{"compound": "tetragonal ZrAlGa2 intermetallic", "space_group": "P4/mmm", "method": "SevenNet-l3i5 (machine-learned potential)", "remark": "without LO-TO splitting", "highest-frequency Γ mode without LO–TO splitting [cm^-1]": 236}
{"compound": "B2 RhAl", "space_group": "Pm-3m", "system": "-2% uniaxial strain along [110]", "method": "PET-OMat-S (machine-learned potential)", "remark": "without LO-TO splitting", "highest-frequency Γ mode without LO–TO splitting [cm^-1]": 293}
{"compound": "triclinic H2SeCl", "space_group": "P1", "method": "rVV10", "remark": "without LO-TO splitting", "highest-frequency Γ mode without LO–TO splitting [cm^-1]": 2339}
{"compound": "monoclinic ordered Zr0.5Ti0.5Te2", "space_group": "P2/m", "system": "uniaxial strain ∥ [001]: -2%", "method": "HSE06+D3(BJ)", "remark": "without LO-TO splitting", "highest-frequency Γ mode without LO–TO splitting [cm^-1]": 286}
{"compound": "cubic ZrAuCu4 intermetallic", "space_group": "F-43m", "system": "+1.6% biaxial strain in (111), no Poisson relaxation", "method": "GGA-PBEsol", "remark": "without LO-TO splitting", "highest-frequency Γ mode without LO–TO splitting [cm^-1]": 317}
{"compound": "tetragonal strontium nickel aluminum germanide SrNiAlGe2", "space_group": "I4mm", "method": "GGA-PBEsol", "remark": "without LO-TO splitting", "highest-frequency Γ mode without LO–TO splitting [cm^-1]": 307}
{"compound": "trigonal PbSiTeO6", "space_group": "P312", "system": "at the lattice parameters of PbGeTeO6", "method": "GGA-PBEsol", "remark": "without LO-TO splitting", "highest-frequency Γ mode without LO–TO splitting [cm^-1]": 688}
{"compound": "3R-MoS2", "space_group": "R3m", "system": "at 2 GPa", "method": "GFN1-xTB (tight binding)", "remark": "doubtful: it relaxed to a cell whose proportions differ from the given one's by over 8%; without LO-TO splitting", "highest-frequency Γ mode without LO–TO splitting [cm^-1]": 410, "experimental value": "MoS2 (P63/mmc) at ambient pressure: highest zone-centre phonon 470 cm⁻¹ (300 K, infrared reflectivity)"}
{"compound": "orthorhombic In4AlN4As", "space_group": "Imm2", "method": "GGA-PBEsol", "remark": "without LO-TO splitting", "highest-frequency Γ mode without LO–TO splitting [cm^-1]": 546}
{"compound": "rhombohedral Ga5P2As2Sb", "space_group": "R3m", "system": "pressure: 6 GPa", "method": "GGA-PBEsol", "remark": "without LO-TO splitting", "highest-frequency Γ mode without LO–TO splitting [cm^-1]": 390}
{"compound": "orthorhombic Au2MgSiS4", "space_group": "Pmn21", "method": "r²SCAN", "remark": "without LO-TO splitting", "highest-frequency Γ mode without LO–TO splitting [cm^-1]": 523}
{"compound": "GeSb4Se7", "space_group": "P-3m1", "method": "rVV10", "remark": "without LO-TO splitting", "highest-frequency Γ mode without LO–TO splitting [cm^-1]": 194}